Formula  Space group  System  experiment  Theory  c-axis lattice thermal conductivity at 300 K (BTE, PBEsol) [W/(m·K)]
P2Pb2Se6  P21/c, #14  temperature: 300  -  PBEsol  0.48
Ca2O8Ti3  C2/m, #12  temperature: 300  -  PBEsol  3.40
KAlSb4  Pnma  temperature: 300  -  PBEsol  0.44
S2SeTb2  Immm, #71  temperature: 300  -  PBEsol  3.29
GaSi2Sb  I-42d  temperature: 300  -  PBEsol  39.58
chalcopyrite P2SnZn  -  temperature: 300  thermal conductivity 4.2 W/(m K) (polycrystal, 300 K, flash thermal diffusivity)  PBEsol  40.38
GaS6Sc3  R3, #146  temperature: 300  -  PBEsol  1.95
Ga2Te2S  Cc  temperature: 300  -  PBEsol  4.01
BeZnSi2As4  I-4  temperature: 300  -  PBEsol  31.70
GeS4Zn2  I-42m, #121  temperature: 300  -  PBEsol  15.46
InPSeZn  R3m, #160  temperature: 300  -  PBEsol  13.45
tetragonal AgInS2  -  temperature: 300  -  PBEsol  1.52